DFT results

Ba₂OTe (space group P4/nmm, no. 129) by the study of doping limits (r2SCAN, against HSE06's band edges) => n-type doping limit below the conduction band minimum -0.91 eV, p-type dopability limit above the valence band edge 0.30 eV
L12 Mn₃Ge, (111)-oriented surface by r²SCAN => DFT-r2SCAN adsorption energy of atomic hydrogen -0.72 eV, DFT-r2SCAN adsorption energy of atomic sulfur -2.17 eV, r2SCAN-calculated ΔΔE_ads(H − S) 1.45 eV
FePt₂ (space group I4/mmm, no. 139) by r²SCAN => volumetric mass density 17.18 g/cm^3, energy relative to competing phases 5 meV/atom, cohesive energy per atom 5.65 eV per atom, D(E_F) 0.57 per eV per atom
CaRhSb (space group Pnma, no. 62) by r2SCAN+rVV10 => calculated E_g 0.00 eV
PrNbO₄ (space group C2/c, no. 15) by HSE06 (remark: 4f moments left out) => magnetization M 0.00 Bohr magnetons per atom
Hf₃AlN (space group Cmcm, no. 63) by r²SCAN => cell volume per atom 16.6 A^3/atom
MgCd₃S₄ (space group Pmn2₁, no. 31), (100)-oriented surface by r2SCAN+rVV10 => E_surf 0.60 J/m^2
VBe₄ (space group I4/mmm, no. 139) by RPA on RPBE's orbitals, for r2SCAN's lowest face => surface energy γ (RPA) 1.86 J/m^2
LiH₅C₃O₄ (space group P2₁/c, no. 14) by r2SCAN+rVV10 => volumetric mass density 1.71 g/cm^3, energy relative to competing phases 128 meV/atom, cohesive energy per atom 4.64 eV per atom
CdSnGeAsP (space group P1, no. 1), (001)-oriented surface by r2SCAN+rVV10 => E_surf 0.84 J/m^2
BiInO4 (space group P2/c), (110) surface by r2SCAN+rVV10 => E_surf 1.17 J/m^2
Cu₃TaTe₄ (space group P-43m, no. 215) by r2SCAN+rVV10 => volumetric mass density 7.12 g/cm^3, energy relative to competing phases -70 meV/atom, cohesive energy per atom 4.14 eV per atom
CaBi₂O₄ (space group C2/m, no. 12) by HSE06 => cell volume per atom 18.5 A^3/atom
Y₂Zn₇Al (space group P-4m2, no. 115), (112)-oriented surface by r²SCAN (remark: on (112), N next to Y, H to Y and Zn) => dissociation barrier of adsorbed NH₃ (r2SCAN) 1.17 eV, dissociative adsorption barrier of gas-phase NH₃ (r2SCAN) 0.04 eV, E_TS for NH₃ dissociation in r2SCAN 0.038 eV
La₁₆Pd₁₅SnSb₃₂ (space group I-42m, no. 121) by r2SCAN+rVV10 => E_f -0.98 eV per atom
Tl₃TaS₄ (space group I-43m, no. 217) by r²SCAN => cell volume per atom 29.1 A^3/atom; vs experimental value: volume 28.20 Å³/atom (diffraction)
monoclinic Ga2S3 (space group Cc), (110) surface by r²SCAN (remark: may be polar) => E_surf 0.52 J/m^2
Ag₂MgSnS₄ (space group I-42m, no. 121) by r2SCAN+rVV10 => cell volume per atom 23.5 A^3/atom
Hf₂Cu₂Ga₃ (space group Cmcm, no. 63), (021)-oriented surface by r²SCAN => E_surf 1.77 J/m^2
GaSiO3 (space group P-31m) by PBEsol => bulk modulus B_0 149 GPa
Ba3CoO5 (space group I4/mcm), interstitial O by r2SCAN+U => single-atom oxygen binding energy in the host 0.57 eV, excess volume of the cell with one added O atom over the pristine cell 13.2 Å^3, ΔM_tot of the cell on adding one O atom 0.00 μ_B, magnitude of ΔV on incorporation of one O atom 13.15 Å^3
CdAs (space group Pbca, no. 61) by r²SCAN => cell volume per atom 23.9 A^3/atom
Tb₂Ir₂Pb (space group C2/c, no. 15), (11-1)-oriented surface by r²SCAN => E_vac − E_F 3.51 eV
LaCu5Si3 (space group Cmcm) by PBEsol => bulk modulus B_0 128 GPa
BiPtTe (space group P2₁3, no. 198), (100)-oriented surface by RPBE => DFT-RPBE adsorption energy E_ads of H -0.15 eV
CsCl-type RhAl by r²SCAN => E_f -1.17 eV per atom; vs experimental value: formation enthalpy -212.7 kJ/mol (powder, direct synthesis calorimetry)
NaNi₂O₄ (space group Pc, no. 7) by r²SCAN => volumetric mass density 4.43 g/cm^3, energy relative to competing phases 7 meV/atom, cohesive energy per atom 4.37 eV per atom
OsW₂₃N₄₈ (space group C222, no. 21) by HSE06 => calculated E_g 0.58 eV
NaTaO₂ (space group P6₃/mmc, no. 194) by r²SCAN => bulk modulus B_0 172 GPa
defect chalcopyrite ZnGa2Te4 (space group I-4) by HSE06 => calculated E_g^dir 1.93 eV, volumetric mass density 5.48 g/cm^3, energy relative to competing phases -16 meV/atom; vs experimental value: band gap 1.35 eV (defect chalcopyrite, 298 K), density 5.67 g/cm³ (defect chalcopyrite, structure type marked uncertain)
AuO (space group P21/c), neutral O vacancy by r²SCAN => change in total cell magnetization due to one vacancy 0.00 μ_B
double perovskite La₂CoPtO₆ by r2SCAN+U => bulk modulus B_0 168 GPa